First-principles data

| compound | symmetry | case | functional | remark | result | lab value |
|---|---|---|---|---|---|---|
| TaNbTe4 | P-6m2 | external pressure of 4 GPa | rev-vdW-DF2 | - | calculated band gap 0.00 eV | - |
| ZrCl4 (zirconium tetrachloride) | P2/c | biaxial ε_∥ = +1.5%, (010) plane | PBE+D3(BJ) | - | lowest optical phonon at the zone centre (negative if imaginary) 38.94 cm⁻¹; mean electronic relative permittivity 3.310; long-wavelength refractive index (mean over directions) 1.819 | - |
| In2B3N4P | R3m | - | PET-OMat-S (machine-learned potential) | doubtful: it includes the strain energy of another functional's geometry | energy of formation -0.14 eV/atom | - |
| Na2CO3 (sodium carbonate) | C2/m | biaxial ε_∥ = +3%, (001) plane | PET-OMAD-S (machine-learned potential) | - | volume 11.9 Å³/atom | unstrained Na2CO3 (C2/m): volume 11.52 Å³/atom (diffraction) |
| RbNbF3 | Pm-3m | - | PBEsol | - | density of states within about 0.2 eV of the Fermi level 1.228 states/eV per atom | - |
| PbGeO2 | P4/nmm | - | vdW-DF-cx | - | hole mass (harmonic mean over directions) 1.093 m_e | - |
| NaPd3 | I4/mmm | biaxial ε_∥ = +2%, (001) plane | PBEsol | - | density of states within about 0.2 eV of the Fermi level 1.252 states/eV per atom; mean Fermi velocity 1.876 10⁵ m/s; energy relative to the unstrained cell 4.347 meV/atom; mean in-plane stress, positive in tension 1.911 GPa | - |
| Ba2SrTi3O9 | P-3m1 | - | SevenNet-l3i5 (machine-learned potential) | - | bulk modulus 163 GPa | - |
| Sn3SiO8 | Cmmm | at 5 GPa | PBE | - | volume 11.0 Å³/atom | - |
| cubic Mn3Ga | Fm-3m | - | LDA | - | net moment 0.02 μB/atom | Mn3Ga (cubic D0_3, Fm-3m): saturation moment per atom 0.133 μB (film, 300 K, on V-buffered MgO, possible atomic disorder) |
| Ta2NbCo9 | P-3m1 | biaxial ε_∥ = -1%, (10-10) plane | PBE | - | density of states within about 0.4 eV of the Fermi level 1.074 states/eV per atom; energy relative to the unstrained cell 3.882 meV/atom; mean in-plane stress, positive in tension -5.044 GPa | - |
| YSc4N5 | R-3m | +1.6% biaxial strain in the (10-10) plane, other dimensions held | PBEsol | - | mean distance to the nearest neighbour 2.275 Å; shortest distance from Y to its first shell of neighbours 2.372 Å; longest distance from Y to its first shell of neighbours 2.380 Å | - |
| MnFeIn4O8 | F-43m | biaxial ε_∥ = +2%, (001) plane | PBEsol | not the ground state | largest spin moment on one atom 4.399 μB; energy relative to the unstrained cell 5.327 meV/atom; mean in-plane stress, positive in tension 3.355 GPa | - |
| Mg4GeSiO8 | F-43m | - | r2SCAN | - | bulk modulus 183 GPa | - |
| Sn2GeSi | P3m1 | +1% axial strain in the [0001] direction | GFN1-xTB (tight binding) | - | volume 27.7 Å³/atom | - |
| rock-salt lithium chloride | Fm-3m | - | r2SCAN+rVV10 | - | bulk modulus 37 GPa | bulk modulus 29.7 GPa (NaCl structure, 298 K, adiabatic) |
| BP (boron phosphide) | P-6m2 | - | r2SCAN+rVV10 | - | bulk modulus 71 GPa | BP (F-43m): bulk modulus 172 GPa |
| Ba2MgF6 | P-3m1 | - | HSE06@PBE | - | calculated smallest direct gap 7.624 eV | - |
| SnC (tin carbide) | F-43m | in the unit cell of TiC | PBEsol | - | mean electron mass 0.32 m_e | - |
| GaAl2P2As | P3m1 | - | PET-OMat-S (machine-learned potential) | - | volume 21.7 Å³/atom | - |
| MgCdZn4O6 | Cm | - | PBEsol | - | calculated band gap 0.73 eV | - |
| GaIn4As5 | Imm2 | external pressure of 0.5 GPa | PBE | - | calculated band gap 0.00 eV | Ga0.2In0.8As (alloy, F-43m): band gap 0.51 eV (film, 300 K, direct, epitaxial single crystal on (100) GaAs, n = 1e17 to 1e18 cm-3, electroreflectance) |
| InGaTe2 | I222 | - | PBE | - | energy of formation -0.29 eV/atom | - |
| Ba4PbZr5O15 | Cmmm | - | r2SCAN0 | - | calculated smallest direct gap 5.949 eV | - |